Simulation summary

Formula & Space group & Case & Method & Remark & Result & measured \\
\hline
Sn2Ag & Fm-3m & fixed CuSn2 cell & r²SCAN & without LO-TO splitting & highest Γ-point phonon frequency 155 cm⁻¹ & - \\
Pt2Cu2Al & I4/mmm & - & LDA & - & D(E) averaged from about 0.2 eV below to about 0.2 eV above EF 0.215 states/eV per atom & - \\
CsICl2 & P63/mmc & - & GGA-PBEsol & - & εs 5.5 & - \\
PdCu3 & R-3m & - & vdW-DF-C09 & doubtful: it includes the strain energy of another functional's geometry & formation enthalpy -0.01 eV per atom & - \\
CdBa2F6 & Immm & - & WC & - & atomic volume 17.2 Å³ per atom & - \\
AlMn3Cr2 & P4/mmm & P = 10 GPa & GGA-PBEsol & - & atomic volume 10.7 Å³ per atom & - \\
AlZnRhIr & F-43m & - & LDA & - & formation enthalpy -0.74 eV per atom & - \\
Sc2SnSe4 & C2/m & - & r²SCAN & - & lowest Γ-point phonon frequency excluding acoustic modes (imaginary reported as negative) 50.44 cm⁻¹ & - \\
ScLaPt2Al2 & P-3m1 & at 12 GPa & HISS & - & theoretical bandgap 0.00 eV & - \\
RbK3Br4 & Cmmm & fixed K3RbCl4 cell & LDA & - & theoretical bandgap 4.35 eV & - \\
Ca2CN2O & R-3m & - & GGA-PBEsol & - & formation enthalpy -1.63 eV per atom & - \\
Sn3NO4F3 & R3 & - & LDA & - & theoretical bandgap 1.64 eV & - \\
Mo2TiWTe8 & Pmm2 & P = 2 GPa & mBEEF & - & D(E) averaged from about 0.4 eV below to about 0.4 eV above EF 0.401 states/eV per atom & - \\
Ba3CaO4 & Cmmm & - & MACE-MPA-0 (machine-learned potential) & - & formation enthalpy -2.63 eV per atom & - \\
Sn2SeS3 & R-3m & -1.2% biaxial strain in the (0001) plane & GGA-PBEsol & - & theoretical Eg^dir 0.645 eV & - \\
3R-MoTe2 & - & +1.5% (0001) biaxial strain & HSE & - & theoretical Eg^dir 1.334 eV & unstrained MoTe2 (P63/mmc): smallest direct gap = 1.06 eV (spectroscopic ellipsometry) \\
AlInBaGe2 & P3m1 & - & HISS & - & lowest Γ-point phonon frequency excluding acoustic modes (imaginary reported as negative) 53.23 cm⁻¹ & - \\
Ti3Pt3Ge2Sn & I-4m2 & - & r²SCAN & without LO-TO splitting & highest Γ-point phonon frequency 287 cm⁻¹ & - \\
Cu2PdCoN & P4/mmm & - & OFR2 & - & net spin moment 0.30 μB/atom & - \\
Cl & R-3m & - & B3LYP & - & theoretical Eg^dir 3.867 eV & - \\
V3Mn6AlGa2 & Immm & - & LDA & doubtful: it includes the strain energy of another functional's geometry & formation enthalpy 0.00 eV per atom & - \\
ZrCu5Ga & P4/mmm & - & r2SCAN+SOC & - & formation enthalpy 0.12 eV per atom & - \\
AlCuTa & P-62m & - & r²SCAN & - & D(E) averaged from about 0.2 eV below to about 0.2 eV above EF 0.462 states/eV per atom & - \\
Mg2BaS3 & P-3m1 & - & r²SCAN & - & me* 0.51 mₑ & - \\